With revTPSS, we obtain for Sn2V (P6_222) (remark: doubtful) an average volume per atom of 19.1 Å3/atom. In the lab, Sn2V (Fddd) shows a volume of 20.24 Å³/atom (diffraction). Calculations on GaIn7Te4Se4 (Pm) (+2% uniaxial strain along [100]) with MACE-MPA-0+D3(BJ) (machine-learned potential) yield an average volume per atom of 32.2 Å3/atom. With PBEsol, we obtain for NiCoGeSi (P2_1) (+3% biaxial strain in the (010) plane, other dimensions held) an avg. NN distance rNN of 2.349 Å, a minimum distance from Si to its nearest neighbors of 2.312 Å and a longest Si–neighbour distance in the first coordination sphere of 2.939 Å. With HSE06, we obtain for zincblende AlP (+1.5% uniaxial strain along [001]) a calculated bandgap of 2.26 eV. Experiment gives unstrained AlP (F-43m) a band gap of 2.5 eV (0 K). With PBE, we obtain for In7As3PSb3 (P1) an enthalpy of formation of -0.17 eV/atom. With LDA, we obtain for Mn2ZnTe3 (P-3m1) (-0.5% uniaxial strain along [0001]) an electronic DOS in a window of about ±0.2 eV centered on the Fermi energy of 0.697 states/eV per atom, a spin polarization near EF of -33.45 %, a maximum local spin moment of 3.413 μB, an E_strain of 0.102 meV per atom and a longitudinal stress in uniaxial tension (+) or compression (−) of -0.303 GPa. Calculations on Si5GeN8 (Pm) (-3% biaxial strain in the (001) plane) with GFN1-xTB (tight binding) yield an orientationally averaged effective hole mass (harmonic average) of 2.089 m0, an E_strain of 21.59 meV per atom and a mean in-plane stress σ∥ (positive = tensile) of -10.19 GPa. Calculations on GeBiGaTe4 (R3m) (+1% biaxial strain in the (0001) plane) with rev-vdW-DF2 yield a lattice parameter a of 4.269 Å, a c-axis length of 39.71 Å, a D_calc of 6.850 g/cm^3, an avg. NN distance rNN of 2.951 Å, a minimum distance from Bi to its nearest neighbors of 3.063 Å and a longest Bi–neighbour distance in the first coordination sphere of 3.271 Å.